DFT results

Q: What does PET-MAD-S 1.6 (machine-learned potential) give for Y3GaN (space group Pm-3m, no. 221)?
A: The Voigt–Reuss–Hill shear modulus is 67.87 GPa, the isotropic Young's modulus in the Voigt–Reuss–Hill (VRH) scheme is 164.0 GPa, the elastic tensor component C11 is 183.6 GPa, the elastic tensor component C12 is 48.68 GPa, the elastic tensor component C44 is 68.14 GPa and the VRH Poisson's ratio is 0.208.

Q: What does PET-MAD-S 1.6 (machine-learned potential) give for Fr2ZnCdAs2 (space group P-6m2, no. 187) ((1,1) superlattice)?
A: The Voigt–Reuss–Hill shear modulus is 16.09 GPa, the isotropic Young's modulus in the Voigt–Reuss–Hill (VRH) scheme is 41.02 GPa, the elastic tensor component C11 is 69.80 GPa, the elastic tensor component C12 is 26.61 GPa, the elastic tensor component C13 is 10.87 GPa and the elastic tensor component C33 is 46.74 GPa.

Q: What does SevenNet-0 (machine-learned potential) give for Ta2WMn (space group P4/mmm, no. 123)?
A: The Voigt–Reuss–Hill shear modulus is 35.06 GPa, the isotropic Young's modulus in the Voigt–Reuss–Hill (VRH) scheme is 100.2 GPa, the elastic tensor component C11 is 318.2 GPa, the elastic tensor component C12 is 199.8 GPa, the elastic tensor component C13 is 201.6 GPa and the elastic tensor component C33 is 269.1 GPa.

Task: estimate the PET-OMat-S (machine-learned potential) result for HfZrB4 (space group P6/mmm) (2 + 2 superlattice).
Answer: Voigt–Reuss–Hill shear modulus 231.5 GPa, isotropic Young's modulus in the Voigt–Reuss–Hill (VRH) scheme 521.9 GPa, elastic tensor component C11 553.6 GPa, elastic tensor component C12 37.78 GPa, elastic tensor component C13 124.1 GPa and elastic tensor component C33 424.0 GPa
As measured, HfZrB4 (alloy, P6/mmm) has a Young's modulus of 528.2 GPa (98% dense, micro-indentation).

Task: estimate the PET-OMat-S (machine-learned potential) result for CaCoAuGe2 (space group I-4m2, no. 119).
Answer: Voigt–Reuss–Hill shear modulus 30.90 GPa, isotropic Young's modulus in the Voigt–Reuss–Hill (VRH) scheme 81.88 GPa, elastic tensor component C11 122.0 GPa, elastic tensor component C12 41.53 GPa, elastic tensor component C13 63.61 GPa and elastic tensor component C33 123.7 GPa

Q: What does SevenNet-0 (machine-learned potential) give for ScInN2 (space group Pmm2, no. 25) ((3,3) superlattice)?
A: The Voigt–Reuss–Hill shear modulus is 46.10 GPa, the isotropic Young's modulus in the Voigt–Reuss–Hill (VRH) scheme is 123.5 GPa, the VRH Poisson's ratio is 0.339, the v_L (polycrystal) is 6.113 km/s, the transverse sound velocity v_t of the polycrystalline aggregate is 3.015 km/s and the θ_D^el is 405.3 K.

Q: What does PET-OMat-S (machine-learned potential) give for TiCo2Pt (space group P4/mmm, no. 123)?
A: The Voigt–Reuss–Hill shear modulus is 119.5 GPa, the isotropic Young's modulus in the Voigt–Reuss–Hill (VRH) scheme is 295.6 GPa, the elastic tensor component C11 is 308.6 GPa, the elastic tensor component C12 is 148.8 GPa, the elastic tensor component C13 is 128.5 GPa and the elastic tensor component C33 is 264.6 GPa.

Task: estimate the PET-OMat-S (machine-learned potential) result for Cu4SnGeS2Te4 (space group Pmm2, no. 25) ((1,1) superlattice).
Answer: Voigt–Reuss–Hill shear modulus 20.17 GPa, isotropic Young's modulus in the Voigt–Reuss–Hill (VRH) scheme 53.59 GPa, VRH Poisson's ratio 0.328, v_L (polycrystal) 3.761 km/s, transverse sound velocity v_t of the polycrystalline aggregate 1.901 km/s and θ_D^el 216.2 K